PBEsol+DMFT at 600 K with a fixed double counting, paramagnetic run on anti-CdI2-type Ta₂C finished: paramagnetic DMFT band gap = 0.0 eV, DMFT mass enhancement = 1.06, γ_DMFT per f.u. = 1.7 mJ/(mol K²), largest DMFT instantaneous on-site magnetic moment (z component) = 1.64 μB, largest persistent on-site moment along one axis in the paramagnetic DMFT solution = 0.00 μB [experiment: band gap = 0 eV (a metal, no gap)]
DFT (r2SCAN) run on YScO₂(O₂) in No. 8 finished: ΔEf = -3.16 eV atom⁻¹
r²SCAN+U run on Y₂MnFeO₆ in No. 14 finished: K0 = 179 GPa
r²SCAN+rVV10 run on Ga₄SnSb₂Te in No. 121 finished: average volume per atom = 28.9 Å³ per atom
hybrid DFT (HSE06) run on Ba3In2O6 in I4/mmm finished: computed band gap = 2.14 eV [experiment: band gap = 2.8 eV (tetragonal, powder)]
hybrid DFT (HSE06) run on SrNiTeO₆ in No. 149 finished: computed band gap = 3.30 eV
OFR2 run on Co₂Si in No. 62 finished: average volume per atom = 10.3 Å³ per atom [experiment: volume = 10.89 Å³/atom (diffraction)]
DFT (r2SCAN) run on SrCu3Ga2 in Cmcm finished: K0 = 77 GPa
DFT (r2SCAN) run on Ni₇GaAs₂ in No. 139 finished: average volume per atom = 12.3 Å³ per atom
DFT (r2SCAN) run on Rh₂Al₉ in No. 14 finished: total magnetic moment per atom = 0.00 μB per atom
PET-OMat corrected by r²SCAN run on SnVO₄ in No. 65 finished: maximum minus minimum axial CTE (300–1200 K, MD with a DFT-corrected MLIP) = 6.9 ×10⁻⁶ K⁻¹, magnitude of the average coefficient of linear thermal expansion between 300 and 1200 K = 8.7 ×10⁻⁶ K⁻¹
DFT (r2SCAN) run on Ba₂AgAu₂ in No. 12 finished: total magnetic moment per atom = 0.00 μB per atom